Calculated properties

| crystal | space group | case | experiment | method | remark | result |
|---|---|---|---|---|---|---|
| ordered AuBr0.5I0.5 | P42cm | - | - | HSE06+D3(BJ) | doubtful: it relaxed to a cell whose proportions differ from the given one's by over 8% | calculated energy gap 2.40 eV |
| Cu2ZnSnSe2S2 | Fmm2 | 1 + 1 superlattice | - | r2SCAN | - | mean phonon thermal conductivity κ_ph at a temperature of 300 K 7.532 W/mK; orientation-averaged phonon thermal conductivity at room temperature for isotopically pure material 7.634 W/mK |
| Bi3SbTe4S2 | Pm | - | - | MACE-MPA-0+D3(BJ) (machine-learned potential) | - | E_f -0.32 eV atom⁻¹ |
| Ga2NP | Cm | - | - | r2SCAN+D3(BJ) | - | atomic volume 15.4 Å³/atom |
| HfSiO4 | I41/amd | under uniaxial strain of +0.5% in the [001] direction | unstrained HfSiO4 (I41/amd): highest zone-centre phonon 1022 cm⁻¹ (powder, Raman spectroscopy) | PBEsol | without LO-TO splitting | highest optical phonon frequency at Γ 1012 cm⁻¹ |
| La2Rh4NiPdB2 | I4/mmm | under uniaxial strain of +3% in the [001] direction | - | PBEsol | - | calculated energy gap 0.00 eV |
| GaAl2As2Sb | Cm | - | - | mTASK | - | CBM effective mass 0.20 m0 |
| NaAg2InCl6 | R3 | - | - | PBEsol | - | E_f -1.01 eV atom⁻¹ |
| K2SeI4 | I4/mmm | - | - | r2SCAN | - | hole conductivity effective mass (directional harmonic mean) 2.925 m0 |
| TiNbCu3Al3 | P4mm | - | - | PET-OMAD-S (machine-learned potential) | - | E_f -0.14 eV atom⁻¹ |
| LaTlO3 | P63/mmc | - | - | PBEsol | - | calculated direct band gap 1.643 eV |
| Zr3Ir2NiZnAl2 | Amm2 | - | - | PBEsol | - | calculated energy gap 0.00 eV |
| HfSnS2Se2 | Pm | - | - | rev-vdW-DF2 | - | bulk modulus K 32 GPa |
| Ca2AlO4 | I4/mmm | - | - | PBEsol | - | frequency of the lowest Γ-point optical mode (negative values denote imaginary frequencies) 148.0 cm⁻¹; phonon-induced electrical resistivity parallel to the basal plane at room temperature 80.68 μΩ-cm; phonon-limited resistivity along the c axis at room temperature 80.37 μΩ-cm; λ_e-ph 0.354; electron mean free path at room temperature 2.875 nm |
| Rb2RuBr6 | Fm-3m | - | - | SevenNet-l3i5 (machine-learned potential) | without LO-TO splitting | highest optical phonon frequency at Γ 229 cm⁻¹ |
| MgTl2SiS4 | I-42m | - | - | r2SCAN | - | E_f -0.93 eV atom⁻¹ |